Calculated properties

compound & space group & case & theory & remark & volume [Å^3/atom] & experimental value \\
\hline
Ru4PdGa5 & P4/mmm & - & DFT (PBEsol) & - & 13.5 & - \\
Fe2InS2 & I4/mmm & - & MS-PBEl & - & 17.2 & - \\
Ag2HgSnSe4 & Pmn21 & +1% uniaxial strain along [010] & PET-OMAD-S+D3(BJ) (machine-learned potential) & - & 26.3 & unstrained Ag2HgSnSe4 (Pmn21): volume 27.13 Å³/atom (diffraction) \\
wurtzite SiGe & P6_3mc & - & MACE-MPA-0 (machine-learned potential) & - & 21.9 & - \\
TiNi2Pt & P4/mmm & +1.5% biaxial strain in the (001) plane & r2SCAN meta-GGA & - & 12.9 & - \\
ScZrTaO6 & P4_2nm & - & r2SCAN meta-GGA & - & 12.2 & - \\
RbKCdTe & F-43m & - & DFT (PBEsol) & - & 36.6 & - \\
LaRh2O6 & P-31m & -1.2% biaxial strain in the (10-10) plane & r2SCAN meta-GGA & - & 13.2 & - \\
HfTi2Zn3 & P4/mmm & - & r2SCAN meta-GGA & - & 16.0 & - \\
Zr2Hf2S7Se & Cm & at 2 GPa & r2SCAN meta-GGA & - & 22.8 & - \\
CaAuHg3 & I4mm & - & PET-OMat-S (machine-learned potential) & - & 26.0 & - \\
Ga3Al3P4Sb2 & P3m1 & - & PBEsol+SOC & - & 23.0 & - \\
Eu2Zn6Ge3 & P-62m & - & PBE+U & - & 20.1 & - \\
HfTi2N & Cmc21 & - & MACE-MPA-0 (machine-learned potential) & - & 14.9 & - \\
Cr3Co & Pm-3n & - & r2SCAN meta-GGA & doubtful & 11.2 & - \\
TiPtNi2Si4 & Pm & - & DFT (PBEsol) & - & 13.5 & - \\